Computed values

At the MACE-MPA-0 (machine-learned potential) level, the (100) surface of ZrTiGe₂Si₂ in #5 (4.4 Å thick) shows a specific surface energy of 1.25 J m-2.
At the DFT-PBE level, the (010) surface of ScNbSiGe in Pmc21 (15.5 Å film) shows an electronic DOS in a window of about ±0.2 eV centered on the Fermi energy of 0.574 states/eV per atom.
According to PET-OMat-S (machine-learned potential), a neutral missing silicon atom (VSi) (next to 2 Co, 2 Ni and 6 Si) in CoNi₃Si₈ in #65 (24-atom supercell, referenced to the pure elements) has a ΔEf of 1.61 eV.
At the HSE06@PBE level, SnSiO₄ in #109 shows a theoretical E_gap of 4.39 eV.
At the DFT (LDA) level, Sn₉Se₁₆Cl₂ in #160 (long dopant–dopant distance) shows a theoretical maximum gap around the Fermi energy of 0.483 eV and a theoretical E_gap (HOMO-LUMO) of 0.000 eV.
According to r²SCAN+D4, the (010) surface of Hg₂Zn₃S₄Se in #44 (4.0 Å thick) has an EA of 3.62 eV.
At the DFT-r2SCAN level, the (001) surface of WNbSi₄ in #141 (8.0 Å thick) (remark: doubtful: it includes the strain energy of another functional's geometry) shows a specific surface energy of 2.21 J m-2.
At the DFT-PBEsol level, an antimony dopant on a germanium site (SbGe) in scheelite hafnium germanate (1/4 substitution) (remark: doubtful) shows an energy of substitution of 2.72 eV.
According to DFT (LDA), a nanosheet of MoSSe in #164 (2 layers thick) has a valence band maximum below the vacuum level of 4.82 eV.
At the vdW-DF2 level, a sheet of MoSe2 (under -1% of biaxial strain in its plane) shows an EA of 4.07 eV.
At the DFT-PBE level, a carbon dopant on a germanium site (CGe) in a sheet of germanium(II) selenide (in-plane εxx = εyy = +0.75%, 1/16 substitution) shows a valence band maximum below the vacuum level of 5.22 eV.
At the DFT-PBE level, MoWCSi in P31m shows an electronic DOS in a window of about ±0.4 eV centered on the Fermi energy of 0.430 states/eV per atom.
At the PBE0@PBE level, the (0001) surface of yttrium sesquioxide in #167 (7.5 Å thick) shows a theoretical lowest direct bandgap of 5.298 eV. As measured, bulk Y2O3 (Ia-3) has a band gap of 5.6 eV (approximate value).
According to DFT-PBEsol, the (10-10) surface of Sn₃PtTe₈ in #164 (3.7 Å thick) has a WF of 4.66 eV.
At the DFT-PBE level, NaBiSSe in #160 shows a length of lattice vector a of 4.147 angstrom, a c of 20.93 angstrom, a ρ_calc of 5.481 g/cm3, an average nearest-neighbor distance of 2.912 angstrom and a minimum distance between any two atoms of 2.877 angstrom.
At the DFT-PBEsol level, a neutral missing gallium atom (VGa) (4-fold site) in Ga₂Al₂N₃P in #156 (32-atom supercell) shows a mean radial shift ⟨Δr⟩ of the defect's first neighbours (negative if inward) of 0.132 angstrom and a maximum atomic displacement in the host lattice of 0.243 angstrom.
At the PBE0@PBE level, the (010) surface of PbCd4S5 in C2/m (5.8 Å film) (remark: doubtful) shows a valence band maximum below the vacuum level of 5.66 eV.
According to PBE+D3(BJ), a nanosheet of 1T-SnSSe (4 layers thick) has a theoretical E_gap of 0.46 eV. As measured, SnSSe (alloy, P-3m1) has a band gap of 1.59 eV (nanostructure, diffuse reflectance).
At the PBE+D3(BJ) level, InGaAs₂ in #8 shows a theoretical E_gap of 0.00 eV. Experiment gives Ga0.5In0.5As (alloy, F-43m) a band gap of 0.72 eV (polycrystal, 300 K, direct, n = 5e16 to 2.5e18 cm-3, photoconductivity).
According to DFT-PBEsol, Fe₃Ni₂ in #69 has an electronic DOS in a window of about ±0.2 eV centered on the Fermi energy of 1.011 states/eV per atom, a spin polarization near the Fermi level of -17.55 % and a highest spin moment of any atom of 2.403 μB. Experimentally, Fe0.6Ni0.4 (alloy, Fm-3m) has an ordered moment of 2.44 μB (polycrystal, for Fe, 298 K, disordered, neutron scattering).
According to PET-OMat-S (machine-learned potential), Tl₃AsSeS₂ in #8 (remark: doubtful: the cell and its end members may not have kept one structure) has a ΔH_mix relative to Tl₃AsSe₃ (R3m) and Tl₃AsS₃ (R3m) of -0.193 meV/atom.
At the SCAN level, SrCaTi₂O₆ in #121 shows a theoretical E_gap of 2.56 eV.
According to DFT-PBE, the (11-20) surface of InAl₂As₃ in #156 (4.1 Å thick) has an EA of 3.61 eV.
According to r²SCAN+rVV10, a niobium dopant on a tungsten site (NbW) in WMoS₂Se₂ in #164 (1/6 substitution) (remark: doubtful) has a total spin moment per cell of 0.270 μB and a highest spin moment of any atom of 0.058 μB.